First-principles data

compound & space group & case & observed & method & calculated direct gap E_g,dir [eV] \\
\hline
Li2 Te1 & #225 & at 4 GPa & - & HSE06 & 4.623 \\
In1 O3 Sc1 & #156 & on the lattice of YScO3 & - & PBE0 & 3.779 \\
ordered Ga₀.₇₅Al₀.₂₅N & #166 & on the lattice of Sc3AlN4 & Ga0.75Al0.25N (alloy, P63mc): band gap 3.95 eV (film, 106 nm, 300 K, spectroscopic ellipsometry) & B3LYP+D3(BJ)-ATM & 1.984 \\
In3P2As & P3m1 & - & - & HSE06 & 0.748 \\
Ge2As2Te5 & P-3m1 & - & - & HSE03 & 0.556 \\
In2 N1 P1 & #156 & - & - & PBE0 & 0.551 \\
ordered Sn₀.₇₅Ge₀.₂₅O₂ & #12 & -1.5% uniaxial strain along [100] & - & HSE06@PBE & 2.329 \\
Cl1 Cs1 F1 K1 & #123 & - & - & PBEsol & 4.381 \\
Ba1 O3 Ti1 & #38 & +0.5% biaxial strain in the (001) plane & unstrained Ba1 O3 Ti1 (P4mm): smallest direct gap 3.05 eV (298 K, optical absorption) & PBE & 2.916 \\
ordered InTe₀.₅Se₀.₅ & #8 & +3.38% shear strain between [001] and [010] & - & PBE0@PBE & 1.437 \\
C2 Pb1 Si1 & #156 & - & - & GW (G0W0@PBEsol) & 0.914 \\
cubic PbHfO₃ & #221 & at 12 GPa & PbHfO3 (perovskite, Pbam) at ambient pressure: band gap 3.4 eV (optical measurement) & PBEsol & 2.356 \\